DFT results

## GaMg2Ge (space group P21/m), (010) facet, film 4.0 angstroms in thickness
r²SCAN+SOC results
ionization potential: 3.97 eV

## TaS2H (space group R3m), sheet, 2 layers
HSE12 results
ionization potential: 7.04 eV

## Ni2ZrCaSb2 (space group R3m)
r²SCAN+rVV10 results
theoretical VBM–CBM gap: 0.24 eV

## Sn4Ag6Ca3Si2 (space group C2/m)
HISS results
DOS near E_F (about ±0.4 eV): 0.275 states/eV per atom

## VN (space group I41md), (110) surface, 5.6 Å film
HISS results
EA: 2.48 eV

## CuSrGe (space group P213), (001) facet, film 12.9 angstroms in thickness
r²SCAN results
remark: doubtful: it includes the strain energy of another functional's geometry
surface energy per unit area: 0.87 J/m²

## Sn3In2Ba3 (space group P21/m), Al_Sn center (9-fold site), 1-in-12 replacement
r²SCAN results
DOS near E_F (about ±0.4 eV): 0.362 states/eV per atom

## FeCa4O5 (space group I4/m), (110) facet, film 10.4 angstroms in thickness
r²SCAN+rVV10 results
remark: doubtful: the result may have an error that comes from the set-up or the analysis
highest spin magnetic moment among all atomic sites: 3.471 μ_B

## AlMo2 (space group P-3m1), (10-11) facet, film 4.4 angstroms in thickness
r²SCAN+SOC results
electron work function: 3.85 eV

## TlSc3B (space group Pm-3m), neutral Tl_Sc center, supercell of 35 atoms
optB88-vdW results
DOS near E_F (about ±0.4 eV): 0.791 states/eV per atom

## Mg2Pb2SnSe2Te3 (space group Imm2)
r²SCAN results
electron effective mass: 0.28 m_e

## Zn3Au2Rh (space group P4/mmm)
r²SCAN+SOC results
theoretical VBM–CBM gap: 0.00 eV

## dinickel silicide (space group I4/mmm)
r²SCAN results
average volume per atom: 12.1 Å^3/atom
measured: Ni2Si (P63/mmc): volume = 10.22 Å³/atom (diffraction)

## Ta3AlB8 (space group P6/mmm)
HSE06 results
remark: doubtful: the average over energy may be far from the value at the Fermi level itself, and can even change the other way
DOS near E_F (about ±0.4 eV): 0.203 states/eV per atom

## Mg5Zn3 (space group P63/mcm), Au substituting for Mg (8-fold site), 1 in 20
SCAN+rVV10 results
remark: doubtful: it includes the strain energy of another functional's geometry
substitution energy: -1.08 eV

## MnRuNiAl (space group F-43m), neutral Ni vacancy, 32-atom cell
PBEsol+DMFT results
largest persistent d-electron local moment in the paramagnet: 3.403 μ_B
max. instantaneous d moment: 3.607 μ_B